DFT results

ilmenite nickel titanate (space group R-3), uniaxial ε_[1-100] = +4.5%, ε_⊥ = 0
functional: r²SCAN
remark: not the ground state
calculated E_gap: 2.24 eV

tetragonal Rb2BeO2 (space group I4/mmm)
functional: GGA-PBEsol
electron effective mass m*: 0.43 m0

triclinic CaGe2O5
functional: SevenNet-l3i5+D3(BJ) (machine-learned potential)
V/N: 11.5 Å³ per atom
expt.: volume 11.35 Å³/atom (diffraction)

tetragonal Cu2ZnGeTe4 (space group I-42m), +1.5% axial strain in the [100] direction
functional: WC
calculated E_gap: 0.00 eV

orthorhombic Ta2CuRuNi2Ga2 (space group C222)
functional: PET-OMat-S (machine-learned potential)
V/N: 14.0 Å³ per atom

monoclinic HfTiS3Se (space group Cm)
functional: r2SCAN+rVV10
remark: doubtful: it includes the strain energy of another functional's geometry
E_form: -1.65 eV/atom

orthorhombic TiWCN (space group Amm2)
functional: SevenNet-0 (machine-learned potential)
remark: without LO-TO splitting
top zone-centre optical mode: 615 1/cm

EuIrGe2 (space group R-3m)
functional: HSE12s
remark: doubtful: it relaxed to a cell whose proportions differ from the given one's by over 8%; without LO-TO splitting
top zone-centre optical mode: 206 1/cm

AgZnAlSe3 (space group Cm)
functional: MACE-MPA-0 (machine-learned potential)
Voigt–Reuss–Hill shear modulus: 19.07 GPa
polycrystalline Young's modulus (Hill): 50.99 GPa
VRH Poisson's ratio: 0.337
v_L (polycrystal): 3.993 km s⁻¹
polycrystalline shear wave velocity: 1.980 km s⁻¹
θ_D^el: 226.6 K

ZnSe (zinc selenide)
functional: PET-MAD-S 1.6+D3(BJ) (machine-learned potential)
average κ_L at 300 K: 22.45 W m⁻¹ K⁻¹
isotopically pure lattice thermal conductivity κ_pure at 300 K, averaged over x, y and z: 23.86 W m⁻¹ K⁻¹
expt.: thermal conductivity 18 W/(m K) (cubic, single crystal)

tetragonal CuAlSiSe4 (space group I-4)
functional: LDA
remark: doubtful
direction-averaged hole mass m_h (harmonic mean): 0.838 m0

rhombohedral In3GaAs4 (space group R3m)
functional: GGA-PBEsol
E_form: -0.21 eV/atom

CsRb2InBr3Cl (space group Pm), -0.8% biaxial strain in the (001) plane
functional: GGA-PBEsol
total energy per atom referenced to zero strain: 0.246 meV atom⁻¹
average in-plane normal stress (+ tensile, − compressive): -0.126 GPa

InGa5BAs7 (space group R3m)
functional: r2SCAN+rVV10+SOC
V/N: 22.0 Å³ per atom

cubic mercury telluride (space group F-43m), +3% axial strain in the [111] direction
functional: rSCAN
total energy per atom referenced to zero strain: 5.086 meV atom⁻¹
σ (uniaxial, tension positive): 1.577 GPa

tetragonal YNiAl2 (space group P4/mmm)
functional: HSE
calculated E_gap: 0.00 eV